First-principles data

We ran HSE06 on a configurationally random alloy of Ag0.233Cu0.767GaO2 (R-3m, No. 166) and found that its theoretical band gap with spin-orbit coupling is 2.27 eV, its least direct gap at the points calculated is 3.62 eV and its theoretical gap bowing is 0.48 eV.
We ran HSE06 on a random alloy of Cu2CdSn0.083Ge0.917Se4 (I-42m) and found that its theoretical band gap with spin-orbit coupling is 0.81 eV and its theoretical gap bowing is 0.07 eV.
We ran HSE06 on a configurationally random alloy of Lu1.8Bi0.2Sn2O7 (Fd-3m, No. 227) and found that its theoretical band gap with spin-orbit coupling is 4.37 eV.
We ran r²SCAN on α-CTa2 (P-3m1, No. 164) and found that its theoretical band gap with spin-orbit coupling is 0.00 eV. As measured, it has a band gap of 0 eV (a metal, no gap).
We ran HSE06 on a random alloy of MoSeS (P63/mmc) and found that its theoretical band gap with spin-orbit coupling is 1.44 eV, its theoretical least direct gap is 1.92 eV and its theoretical gap bowing is -0.02 eV. As measured, MoSeS (Janus 1H monolayer, P3m1) has an optical gap of 1.75 eV (monolayer, 77 K, photoluminescence).
When a configurationally random alloy of Mo0.625W0.375O3 (P21/c, No. 14) is calculated with HSE06, the theoretical band gap with spin-orbit coupling is 2.76 eV and the theoretical gap bowing is 0.24 eV.
When a configurationally random alloy of MoSe0.5S1.5 (P63/mmc, No. 194) is calculated with HSE06, the theoretical band gap with spin-orbit coupling is 1.46 eV, the least direct gap at the points calculated is 2.09 eV and the theoretical gap bowing is 0.00 eV. In experiments on MoSe0.5S1.5 (alloy, P63/mmc), the optical gap is 1.79 eV (1 layer, photoluminescence).
We ran HSE06 on a configurationally random alloy of Cu0.25Ag0.75GaSe2 (I-42d, No. 122) and found that its theoretical band gap with spin-orbit coupling is 1.30 eV and its theoretical gap bowing is 0.33 eV.
When Pt2TeSe (R3m) is calculated with r2SCAN+rVV10, the theoretical band gap with spin-orbit coupling is 0.00 eV.
We ran HSE06 on a configurationally random alloy of Hf0.65Zr0.35Se3 (P21/m, No. 11) and found that its theoretical band gap with spin-orbit coupling is 0.94 eV, its theoretical least direct gap is 1.33 eV and its theoretical gap bowing is -0.04 eV.
When a random alloy of AgIn0.125Ga0.875Se2 (I-42d) is calculated with HSE06, the theoretical band gap with spin-orbit coupling is 1.33 eV and the theoretical gap bowing is 0.13 eV.
We ran HSE06 on a configurationally random alloy of CuAlS1.5Se0.5 (I-42d, No. 122) and found that its theoretical band gap with spin-orbit coupling is 2.89 eV and its theoretical gap bowing is 0.23 eV.
We ran r2SCAN+rVV10 on rhombohedral AsTe2Ti2 (R-3m, No. 166) and found that its theoretical band gap with spin-orbit coupling is 0.00 eV.
When Td-IrNbTe4 is calculated with r2SCAN+rVV10, the theoretical band gap with spin-orbit coupling is 0.00 eV.
When a configurationally random alloy of Cd0.5Sr0.5CN2 (R-3m, No. 166) is calculated with HSE06, the theoretical band gap with spin-orbit coupling is 3.94 eV.
We ran HSE06 on a configurationally random alloy of ZnSnAs0.75P1.25 (I-42d, No. 122) and found that its theoretical band gap with spin-orbit coupling is 1.29 eV and its theoretical gap bowing is 0.10 eV.